Computed values

When Y$_2$PN (P4/mmm) is calculated with DFT (PBE), the isotropic shear modulus μ (Hill approximation) is 78.52 GPa, the polycrystalline Young's modulus (Hill) is 188.7 GPa, the c$_{11}$ is 206.6 GPa, the c$_{12}$ is 64.69 GPa, the c$_{13}$ is 44.20 GPa and the c$_{33}$ is 230.0 GPa.

We ran PET-OMAD-S (machine-learned potential) on TiWMo2Si8 (I-4m2) and found that its heat of formation is -0.54 eV atom⁻¹.

We ran DFT (PBE) on In$_2$GaAlN$_4$ (Cm) and found that its atomic volume is 13.5 Å³/atom.

We ran DFT (PBE) on Zn$_2$SnGeN$_4$ (Pc) (under 7.5 GPa) and found that its atomic volume is 12.2 Å³/atom.

We ran DFT (PBE) on BaNCSCl (P2$_1$/m) (uniaxial strain ε = +3% along [010]) and found that its E$_{strain}$ is 1.701 meV/atom and its uniaxial stress σ (positive in tension) is 0.779 GPa.

When Pb$_3$SeTe$_2$ (P-3m1) (under 2 GPa) is calculated with HSE06@PBE, the theoretical band gap E$_g$ is 0.86 eV.

When PrCuAl3 (I4mm) (+2.25% shear strain between [110] and [001]) is calculated with CHGNet 0.3.0 (machine-learned potential), the E$_{strain}$ is 0.520 meV/atom and the shearing stress (τ) is 0.405 GPa.

We ran PBE+U on Mg$_2$VCr$_2$O$_8$ (Cmce) and found that its heat of formation is -2.38 eV atom⁻¹.

We ran DFT (PBEsol) on α-LiGaO$_2$ and found that its crystal density is 5.093 g cm⁻³, its average distance from each atom to its closest neighbor is 2.038 angstrom, its a is 2.916 angstrom, its unit cell dimension c is 14.43 angstrom and its mean distance between the gallium site and the 4 closest atoms is 2.004 angstrom. In the lab, it shows a = 2.911, c = 14.466 Å (powder). In the lab, LiGaO2 (orthorhombic, point group mm2, Pna21) shows a density of 4.187 g/cm³ (single crystal).

When Li2CuClBr2 (P3m1) is calculated with PBE+D3(BJ), the heat of formation is -1.27 eV atom⁻¹.

We ran DFT (r2SCAN) on Au2Ge2S5 (P-3m1) (remark: doubtful: it includes the strain energy of another functional's geometry) and found that its heat of formation is 0.05 eV atom⁻¹.

When In$_6$PtGe$_2$O$_9$ (Fm-3m) (biaxially strained by +1.5% in the (001) plane) is calculated with HSE06@PBE, the theoretical band gap E$_g$ is 2.15 eV.